Computed values

At the DFT (r2SCAN) level, rhombohedral GaO3Sc (R32) shows a volume of 11 Å³/atom.
At the DFT (PBEsol) level, rhombohedral ClFNa2 (R-3m) shows a static permittivity of 7.
At the DFT (PBE) level, cubic titanium orthosilicate (F-43m) (using the ZrSiO4 cell parameters) shows a calculated band gap of 3.3 eV.
At the SevenNet-l3i5 (machine-learned potential) level, orthorhombic AlGaNP (Pmm2) (+2% equibiaxial strain in (001), other strain components zero) shows an energy relative to the unstrained cell of 7.261 meV/atom and a mean in-plane stress, positive in tension of 3.728 GPa.
According to HSE06@PBE, Sn5Ge3O8 (Cm) (at 1 GPa) has a calculated band gap of 2.1 eV.
At the PET-OMat-S (machine-learned potential) level, AgAu4Al (P-6m2) shows a lowest optical phonon at the zone centre (negative if imaginary) of -33.96 cm⁻¹.
At the DFT (PBEsol) level, tetragonal B3P4Sb (P-4m2) shows an energy of formation of -0.1 eV/atom.
At the DFT (PBE) level, a nanosheet of BaBi2Te4 shows a mean in-plane Young's modulus of the sheet of 59.87 N/m.
According to DFT (PBEsol), IrRu (R-3m) has a density of 17.77 g/cm³, a mean distance to the nearest neighbour of 2.685 Å, a lattice constant a of 2.685 Å, a lattice constant c of 13.18 Å and a mean distance from the Ru site to its 12 nearest neighbours of 2.686 Å.
At the DFT (PBE) level, Ti (Fm-3m) shows a density of states within about 0.2 eV of the Fermi level of 1.638 states/eV per atom and a mean Fermi velocity of 3.561 10⁵ m/s.
According to DFT (PBEsol), carbon dioxide-V has a volume of 8 Å³/atom. Experimentally, CO2 (Pa-3) has a volume of 14.82 Å³/atom (150 K, diffraction).
At the DFT (PBE) level, a sheet of InSe (-1.2% uniaxial strain in its plane, at right angles to a shortest lattice vector) shows an ionization energy of 6.0 eV.
At the PBE+D3(BJ) level, P2Se3 (P21/c) (on the lattice of As2Se3) shows a mean distance to the nearest neighbour of 2.324 Å and a mean distance from the P site to its 3 nearest neighbours of 2.341 Å.
According to DFT (PBE), orthorhombic copper indium diselenide (Pmn21) (-2% isotropic strain within the (010) plane) has a volume of 25 Å³/atom. Experimentally, unstrained CuInSe2 (I-42d) has a volume of 24.24 Å³/atom (diffraction).
At the DFT (PBEsol) level, orthorhombic Ru2TaW (Pmmm) (at 15 GPa) shows a longest distance from Ta to its first shell of neighbours of 2.835 Å and a change in volume of -4.493 %.
According to DFT (PBEsol), orthorhombic ordered Si0.5Ge0.5 (Pmma) (+2.4% equibiaxial strain in (100), other strain components zero) (remark: doubtful: the gap is so narrow that the bands may be crossed or inverted) has a calculated smallest direct gap of 0.471 eV.
According to vdW-DF, rhombohedral antimony (R-3m) has a volume of 32 Å³/atom. In experiments on Sb (Pm-3m), the volume is 31.55 Å³/atom (diffraction).
At the DFT (PBEsol) level, tetragonal BaMnSb2 (I4/mmm) shows a volume of 29 Å³/atom. Experiment gives it a volume of 31.22 Å³/atom (diffraction).
At the DFT (PBE) level, InAlPSb (R3m) (+1% uniaxial strain along [11-20]) shows a mean transverse strain of -0.244 %.
At the MACE-MPA-0 (machine-learned potential) level, hexagonal NbRu (P63/mmc) shows a volume of 18 Å³/atom. Experimentally, NbRu (P4/mmm) has a volume of 15.21 Å³/atom (diffraction).
At the DFT (LDA) level, tetragonal BaO6PbZr2 (P4/mmm) (-0.5% isotropic strain within the (001) plane) shows a mean electron mass of 0.89 m_e.
At the AM05 level, In2AlN3 (P3m1) (-1% biaxial strain in the (0001) plane) shows a mean electron mass of 0.07 m_e.
At the PET-OMat-S (machine-learned potential) level, trigonal CdMg2O6Zn3 (P3m1) (-1.2% isotropic strain within the (11-20) plane) shows an energy relative to the unstrained cell of 2.703 meV/atom and a mean in-plane stress, positive in tension of -3.429 GPa.
At the DFT (PBE) level, Sc2PbSnO6 (R-3) (remark: doubtful) shows a hole mass (harmonic mean over directions) of 6.364 m_e.
At the optB88-vdW level, TaNbRu2 (P4/mmm) shows a volume of 16 Å³/atom.
According to DFT (PBE), trigonal Bi2Cu3PS6 (P-3m1) has a volume of 18 Å³/atom.
According to GFN1-xTB (tight binding), hexagonal MoS4Zr (P-6m2) (-0.8% isotropic strain within the (0001) plane) (remark: doubtful: it relaxed to a cell whose proportions differ from the given one's by over 8%) has a volume of 19 Å³/atom.
At the DFT (PBEsol) level, orthorhombic ordered InSe0.5S0.5 (Pmn21) (remark: without LO-TO splitting) shows a top optical phonon of 290 cm-1.
According to DFT (LDA), tetragonal PbS2Zn (P4mm) (at 4 GPa) (remark: doubtful) has a density of states within about 0.2 eV of the Fermi level of 0.155 states/eV per atom.
At the DFT (PBEsol) level, tetragonal GeSe8Si2Zr (I-4) shows a volume of 22 Å³/atom.
According to SevenNet-0 (machine-learned potential), cubic magnesium phosphide (Pn-3m) (+0.75% isotropic strain within the (111) plane) has a lowest optical phonon at the zone centre (negative if imaginary) of 74.56 cm⁻¹.
At the DFT (LDA) level, H4NF (P63mc) (+0.5% biaxial strain in the (0001) plane) shows a mean electron mass of 0.62 m_e.